With DFT (r2SCAN), we obtain for Ni6AuAg3Sn2 (P3m1) a polycrystalline shear modulus in the Voigt-Reuss-Hill approximation of 45.03 GPa, an isotropic Young's modulus in the Voigt–Reuss–Hill (VRH) scheme of 120.7 GPa, an elastic stiffness constant C11 of 194.7 GPa, an elastic stiffness constant C12 of 93.27 GPa, an elastic stiffness constant C13 of 85.29 GPa and an elastic stiffness constant C33 of 212.8 GPa. Calculations on a Cu_Ru center in Ru2AlSi (P4/mmm) (1/16 substitution) with HSEsol yield a density of electronic states g(E) within roughly 0.4 eV on either side of the Fermi level of 0.182 states/eV per atom. With PET-OMat-S+D3(BJ) (machine-learned potential), we obtain for a V_As (q = 0) center (site 5 of 5) in In8P3As5 (R3m) (48-atom host supercell, chemical potentials taken from the elemental phases) a defect formation enthalpy ΔHf of 2.0 eV. Calculations on a (110)-oriented slab of Sr2MgZn (ca. 14 Å thick, in the ordered crystal's own setting, outermost Zn sites occupied by Hg) with vdW-DF3-opt1 yield a density of electronic states g(E) within roughly 0.2 eV on either side of the Fermi level of 0.827 states/eV per atom. Calculations on Hf4Mn (I4/m) with DFT (PBEsol) yield a density of electronic states g(E) within roughly 0.2 eV on either side of the Fermi level of 0.950 states/eV per atom. With vdW-DF-cx, we obtain for Nb3CN2 (P21) a theoretical E_gap of 0.0 eV. With DFT (LDA), we obtain for the (001) surface of In3Ga2Te5 (I4/mmm) (15.0 Å film) (remark: doubtful: it includes the strain energy of another functional's geometry) a γ_surf of 0.4 J m⁻². With DFT (r2SCAN), we obtain for V6Cr7 (R-3m) an a of 4.700 Å and a cell parameter along the c axis of 25.57 Å. With DFT (r2SCAN), we obtain for a (010)-oriented surface of In3Al2PSb4 (Cm) (film thickness 4.4 Å) a CBM depth below vacuum of 3.6 eV. Experiment gives undoped AgInTe2 (I-42d) a band gap of 0.96 eV. With hybrid DFT (HSE06), we obtain for a Sb_In center in silver indium telluride (I-42d) (1/10 substitution) (remark: doubtful) a theoretical maximum gap around the Fermi energy of 0.898 eV and a theoretical highest occupied to lowest unoccupied eigenvalue gap of 0.898 eV. Calculations on a neutral As-on-In antisite (next to 4 P) in In3Ga5P5As3 (Pmm2) (32-atom cell, from the pure elements) with hybrid DFT (HSE06) (remark: doubtful: it includes the strain energy of another functional's geometry) yield a defect formation enthalpy ΔHf of 2.4 eV. Calculations on a (110)-oriented surface of Pd5Cu4 (I4/mmm) (film thickness 22.7 Å) with vdW-DF3-opt2 (remark: doubtful: it includes the strain energy of another functional's geometry) yield a γ_surf of 1.8 J m⁻². With TM, we obtain for a V_Zn (q = 0) center (site 8 of 8) in Zn8S3Se4Te (Pm) (32-atom host supercell, chemical potentials taken from the elemental phases) (remark: doubtful: it includes the strain energy of another functional's geometry) a defect formation enthalpy ΔHf of 2.5 eV. Calculations on a (100)-oriented surface of Li2MgTiO4 (I-4m2) (film thickness 10.1 Å) with HSEsol yield a theoretical E_gap of 3.5 eV. Calculations on a Se_P center in CaRuFeP2 (I-4m2) (1/10 substitution) with hybrid DFT (HSE06) yield a density of electronic states g(E) within roughly 0.4 eV on either side of the Fermi level of 0.241 states/eV per atom. With mTASK, we obtain for HfVSe3Te (Pm) a total magnetic moment per atom of 0.2 Bohr magnetons per atom.